BaSr2AlO (space group P4/mmm), on the lattice of BaSr2InO / HSE06 / calculated energy band gap 0.00 eV
monoclinic Cs₂Cd₂SSe₂ (space group C2/m), (100) in-plane biaxial strain of -1% / evGW@r2SCAN / calculated energy band gap 3.03 eV
rhombohedral MgGeS₃ (space group R3̄) / HSE06 / calculated energy band gap 1.86 eV
MnNi2Al (space group Fm-3m) / vdW-DF2 / calculated energy band gap 0.00 eV
K2SeI4 (space group I4/mmm), +1.12% shear strain between [001] and [110] / DD-r2SCANH / calculated energy band gap 3.11 eV
orthorhombic GaIn₄P₂As₃ (space group Imm2) / rVV10 / calculated energy band gap 0.00 eV
MgCd4Se5 (space group R3m) / HSE06 / calculated energy band gap 1.73 eV
rutile GeO₂ (space group P4₂/mnm), +1.6% uniaxial deformation along [110] / r²SCAN / calculated energy band gap 2.31 eV; vs measured: unstrained GeO2 (rutile, P42/mnm): band gap 4.68 eV (10 K, optical absorption)
monoclinic LiAuP₂ (space group C2/m) / r2SCAN-L / calculated energy band gap 0.42 eV
tetragonal La₂W₄PbSiGe₂C₂ (space group I4mm) / HISS / calculated energy band gap 0.00 eV
tetragonal CsRbCd₂P₂ (space group P4mm), in the unit cell of CsRbCd₂As₂ / HSE06 / calculated energy band gap 1.11 eV
rhombohedral Hg₇S₅SeTe (space group R3m) / HSE06 / calculated energy band gap 0.00 eV
rhombohedral Ta₅Si (space group R3̄m) / HISS / calculated energy band gap 0.00 eV
trigonal Al₂BPAs₂ (space group P3m1), (0001) in-plane biaxial strain of +1% / HLE16 / calculated energy band gap 0.58 eV
InAl3As3Sb (space group P3m1) / PBEsol / calculated energy band gap 0.34 eV
rhombohedral BaNi₄O₈ (space group R3̄m) / PBEsol+DMFT / calculated energy band gap 0.63 eV